Simulation summary

Task: estimate the the RPA on a reaction (on r2SCAN's orbitals) result for S1 Se3 Zn4 (R3m, no. 160).
Answer: energy cost of releasing solid selenium (RPA) 1.77 eV per Se atom

Task: estimate the DFT-r2SCAN result for defect chalcopyrite ZnGa2S4 (I-4, no. 82).
Answer: ΔH_f -0.89 eV atom⁻¹

Q: What does DFT-r2SCAN give for Fe7 Ni1 Pt1 Ta3 (P3m1, no. 156)?
A: The magnetization M is 0.00 μ_B/atom.

Q: What does DFT-r2SCAN give for MgB2O4 (Pbcn)?
A: The ΔH_f is -2.69 eV atom⁻¹.

Task: estimate the DFT-r2SCAN result for Mn6 Si6 Zr1 (P6/mmm, no. 191).
Answer: atomic volume 13.0 Å^3/atom

Q: What does DFT-r2SCAN give for Li1 O1 Tl1 Y2 (P4/mmm, no. 123)?
A: The atomic volume is 19.4 Å^3/atom.

Q: What does r2SCAN+rVV10 give for orthorhombic Ga2Se3 (Imm2, no. 44)?
A: The atomic volume is 24.7 Å^3/atom.
When Ga2Se3 (Cc) is measured, the volume is 24.56 Å³/atom (diffraction).

Q: What does DFT-r2SCAN give for Al1 Co1 Er1 (Amm2, no. 38) (remark: 4f moments left out; the magnetic order is undecided)?
A: The magnetization M is 0.22 μ_B/atom.
In experiments on Al1 Co1 Er1 (MgZn2 type, P63/mmc), the saturation moment per atom is 2.77 μB.

Q: What does r2SCAN+rVV10 give for the (001) surface of Te3Se (C2/m)?
A: The γ_surf is 0.25 J/m².

Q: What does DFT-r2SCAN give for Nb1 Ni1 O6 Sr2 (Fm-3m, no. 225)?
A: The compression modulus is 172 GPa.

Q: What does diffusion Monte Carlo on cohesion (with LDA's fixed nodes, against r2SCAN+rVV10) give for O3 Se1 (Ama2, no. 40)?
A: The cohesive energy correction ΔE_coh from diffusion quantum Monte Carlo is -0.21 eV atom⁻¹.

Task: estimate the DFT-r2SCAN result for the Ag4 Au7 Pd1 (001) surface (P-1, no. 2).
Answer: work function φ 4.82 eV